Computed values

When a scandium dopant on a hafnium site in SrHfO3 (strontium hafnate) (No. 62) (substituted fraction x = 1/8) is calculated with DFT (r2SCAN), the computed widest gap near the Fermi level is 4.762 eV and the computed gap between filled and empty levels is 0.000 eV. In experiments on SrHfO3 (Pnma), the band gap is 6.1 eV (film, spectroscopic ellipsometry).
We ran DFT (PBE) on a (110)-oriented surface of InN (indium(III) nitride) (No. 216) (10.7 Å thin film) and found that its mean distance to the nearest neighbour is 2.146 Å, its distance between the film's outermost nuclei is 9.037 Å and its shortest distance between two atoms is 2.084 Å.
We ran SCAN on NbO6Sr2Ti (No. 87) and found that its density of states within about 0.4 eV of the Fermi level is 0.214 states/eV per atom.
We ran DFT (PBE) on a germanium dopant on a carbon site (next to 4 Ta and 2 Zr) in C5Ta4Zr (No. 87) (substituted fraction x = 1/15) and found that its density of states within about 0.4 eV of the Fermi level is 0.319 states/eV per atom.
We ran revPBE on a (010)-oriented MoO2-type technetium dioxide surface (4.8 Å thin film) and found that its surface energy is 1.28 J/m2.
We ran DFT (r2SCAN) on Al6PN2As3 (P31m) and found that its energy of mixing from Al2PAs and Al2NAs in the P3m1 structure is -32.10 meV/atom.
When the (0001) surface of akimotoite (MgSiO3) (R-3) (13.7 Å film) is calculated with HSE06@PBE, the computed smallest direct gap is 5.539 eV. Measurements on bulk MgSiO3 (enstatite, Pbca) find a band gap of 8.8 eV (300 K, normal-incidence specular reflectance).
We ran DFT-LDA on AsF4H16P3 (No. 8) (remark: doubtful) and found that its hole mass (harmonic mean over directions) is 4.410 m_e.